Simulation summary

[r2SCAN meta-GGA] tetragonal BCs2KP2 [I4/mmm] (remark: without LO-TO splitting): ω_max(Γ) = 1131 1/cm
[HSE06 hybrid DFT] rhombohedral hafnium tungsten nitride HfW2N3 [R32]: electronic density of states near the Fermi level (within about 0.4 eV) = 0.309 states/eV per atom
[r2SCAN meta-GGA] wolframite-type InNbO4: average distance from the Nb site to its 6 nearest neighbors = 2.007 Å
[r2SCAN meta-GGA] tetragonal ordered HgSn0.5Si0.5As2 [I-4] (remark: without LO-TO splitting): ω_max(Γ) = 361 1/cm
[DFT-LDA] cubic intermetallic ScNiSn [F-43m]: lowest q = 0 optical phonon frequency ν_opt (minus sign if imaginary) = 179.1 1/cm
[DFT-LDA] Pt2B [P63/mmc]: E_form = -0.19 eV per atom
[HSE06 hybrid DFT] monoclinic Cl3IPbTl2 [Cm] (remark: doubtful): hole effective mass mh* harmonically averaged over directions = 1.082 mₑ
[DD-RSH-CAM] Al2TeS2 [Cc]: calculated band-gap energy = 2.39 eV
[PET-OMAD-S (machine-learned potential)] rhombohedral intermetallic ZrNb4 [R-3m]: arithmetic mean of the Voigt and Reuss shear moduli = 12.23 GPa, Young's modulus (Voigt–Reuss–Hill average) = 35.57 GPa, elastic constant C11 = 144.9 GPa, elastic constant C12 = 123.1 GPa, elastic constant C13 = 120.4 GPa, elastic constant C33 = 140.1 GPa
[optB88-vdW] tetragonal intermetallic Ta2Pb [I4/mmm]: elastic constant C13 = 93.23 GPa, elastic constant C33 = 192.8 GPa, elastic constant C44 = 78.62 GPa, isotropic Poisson ratio (VRH) = 0.289, longitudinal sound velocity vl (polycrystalline) = 3.849 km s⁻¹, isotropic aggregate VS = 2.097 km s⁻¹
[rVV10] hexagonal indium telluride InTe [P-6m2] (remark: without LO-TO splitting): ω_max(Γ) = 191 1/cm
[r2SCAN meta-GGA] orthorhombic Al2GaLa3Y3Zn3 [Imm2]: electronic density of states near the Fermi level (within about 0.4 eV) = 0.685 states/eV per atom, highest phonon frequency at q = 0 for the cell used in the calculation = 232.2 1/cm, mixing enthalpy with respect to F-43m LaYZnAl and F-43m LaYZnGa = -1.356 meV atom⁻¹
[TASK] ilmenite CdSnO3 [R-3]: calculated band-gap energy = 2.74 eV [expt.: band gap = 3.07 eV (ilmenite)]
[r2SCAN meta-GGA] cubic intermetallic YAu2Al [Fm-3m]: calculated density = 10.82 g/cc, mean nearest-neighbour distance = 2.940 Å, cell parameter a = 6.790 Å, average distance from the Al site to its 8 nearest neighbors = 2.940 Å
[DFT-LDA] trigonal Al3AsSb2 [P3m1]: V/N = 26.3 Å³ per atom
[r2SCAN+D3(BJ)-ATM+SOC] orthorhombic C3NNbTi3 [Amm2]: E_form = -1.22 eV per atom
[MACE-MPA-0 (machine-learned potential)] monoclinic As2Bi4OSe3 [Cm]: V/N = 27.9 Å³ per atom
[r2SCAN meta-GGA] monoclinic Br2I3InK4 [C2/m], under uniaxial strain of +1% in the [010] direction: calculated band-gap energy = 3.06 eV
[PET-OMat-S (machine-learned potential)] MgSe2 [R-3m], +1.2% biaxial strain in the (0001) plane: lowest q = 0 optical phonon frequency ν_opt (minus sign if imaginary) = 83.62 1/cm
[SOGGA11] tetragonal titanium germanide TiGe2 [I4/mmm]: V/N = 17.0 Å³ per atom [expt.: TiGe2 (Fddd): volume = 15.97 Å³/atom (diffraction)]
[DFT (PBEsol)] Al5P3Se3 [Pmm2]: hole effective mass mh* harmonically averaged over directions = 0.718 mₑ, arithmetic mean of the Voigt and Reuss shear moduli = 30.36 GPa, Young's modulus (Voigt–Reuss–Hill average) = 77.31 GPa, isotropic Poisson ratio (VRH) = 0.273, longitudinal sound velocity vl (polycrystalline) = 5.554 km s⁻¹
[DFT (PBEsol)] tetragonal intermetallic CaHfNi2 [P4/mmm]: K0 = 86 GPa
[LDA (VWN)] orthorhombic intermetallic Fe3Co2 [Fmmm]: magnetization M = 2.15 μB/atom
[DFT (PBEsol)] rhombohedral niobium molybdenum chromium oxide NbMo2CrO6 [R3], at the lattice parameters of VMo2CrO6 (remark: doubtful; without LO-TO splitting): ω_max(Γ) = 746 1/cm